PET-OMAD-S (machine-learned potential) predicts that Al2Mo (Fmmm) has an atomic volume of 15.3 Å^3/atom.
GGA-PBEsol gives GeWO5 (Pmm2) (on the lattice of SnWO5) (remark: doubtful) a density of states within about 0.4 eV of the Fermi energy of 0.139 states/eV per atom.
SevenNet-0 (machine-learned potential) gives alpha-PbO2-type zinc(II) fluoride an atomic volume of 12.0 Å^3/atom. Measurements on ZnF2 (P42/mnm) find a volume of 11.56 Å³/atom (diffraction).
GGA-PBE gives In2BPAs2 (I-4m2) a calculated VBM–CBM gap of 0.00 eV.
GGA-PBE gives NbMoN2 (Pmm2) a density of states within about 0.2 eV of the Fermi energy of 0.410 states/eV per atom and an average Fermi velocity of 4.403 10⁵ m/s.
GGA-PBEsol predicts that Li3Ag5O4 (C2/m) has a directionally averaged hole effective mass (harmonic mean) of 0.835 mₑ, a G_H of 11.53 GPa, a VRH Young's modulus of 32.28 GPa, a VRH Poisson's ratio of 0.400 and a longitudinal wave speed c_L in a polycrystal of 3.388 km s⁻¹.
LDA predicts that Hf2N2S (P63/mmc) has an electron band mass of 0.44 mₑ.
rigid-ion Morse (force field) predicts that GeSi3O8 (C2/m) ((001) in-plane biaxial strain of -0.5%) has a total energy per atom referenced to zero strain of 0.816 meV per atom and an average in-plane normal stress (+ tensile, − compressive) of -3.030 GPa.
Stillinger-Weber (force field) gives hexagonal cadmium(II) sulfide an atomic volume of 24.8 Å^3/atom. When CdS (P63mc) is measured, the volume is 25.12 Å³/atom (diffraction).
LDA predicts that Al4C2Ge (R3m) has an atomic volume of 14.1 Å^3/atom.
GGA-PBEsol gives Mg5Se4Te (I-4m2) a bulk modulus B of 45 GPa.
LDA (VWN) predicts that zinc-blende AlAs (F-43m) has a calculated min. direct gap of 1.781 eV. Experimentally, AlAs (F-43m) has a smallest direct gap of 3.13 eV.
GFN1-xTB (tight binding) predicts that titanium(III) nitride (P = 6 GPa) has an atomic volume of 9.0 Å^3/atom. When TiN (Fm-3m) at ambient pressure is measured, the volume is 9.49 Å³/atom (diffraction).
LDA gives MgZrBi2 (R-3m) a density of states within about 0.2 eV of the Fermi energy of 0.440 states/eV per atom and an average Fermi velocity of 4.809 10⁵ m/s.
r²SCAN gives SiGe (P3m1) an atomic volume of 21.3 Å^3/atom.
GGA-PBE gives KFe2As2 (I4/mmm) a cell parameter a of 3.735 Å, a c-axis lattice parameter of 14.23 Å, a mass density of 5.028 g/cm^3 and an average nearest-neighbor distance of 2.552 Å. Measurements on it find a = 3.842 Å.
GGA-PBE predicts that Pb4MgSe3Te2 (R3m) has a heat of formation of -0.59 eV/atom.
MACE-MPA-0 (machine-learned potential) gives WC-type vanadium(IV) carbide ((0001) in-plane biaxial strain of +2%) a total energy per atom referenced to zero strain of 11.81 meV per atom and an average in-plane normal stress (+ tensile, − compressive) of 9.867 GPa.
GGA-PBEsol gives TeSe (Cmcm) a calculated VBM–CBM gap of 0.00 eV. When Se0.5Te0.5 (alloy, P3121) is measured, the optical gap is 0.75 eV (approximate, nominal composition, optical absorption).
MACE-MPA-0 (machine-learned potential) predicts that rocksalt strontium monotelluride (Fm-3m) ((001) in-plane biaxial strain of -1.6%) has a total energy per atom referenced to zero strain of 5.671 meV per atom and an average in-plane normal stress (+ tensile, − compressive) of -1.562 GPa.
r²SCAN predicts that Sr2Ca2As2O (Cmm2) has a largest Sr–ligand distance in the first coordination shell of 2.752 Å.
r²SCAN gives Sn2SbNbO6 (Pmm2) (remark: doubtful: it includes the strain energy of another functional's geometry) a heat of formation of -1.55 eV/atom.
Stillinger-Weber (force field) predicts that Hg2SSe (P3m1) (remark: without LO-TO splitting) has an ω_max(Γ) of 341 cm⁻¹.
MACE-MPA-0 (machine-learned potential) gives InBPSb (R3m) a frequency of the lowest Γ-point optical mode (negative values denote imaginary frequencies) of 64.88 cm⁻¹.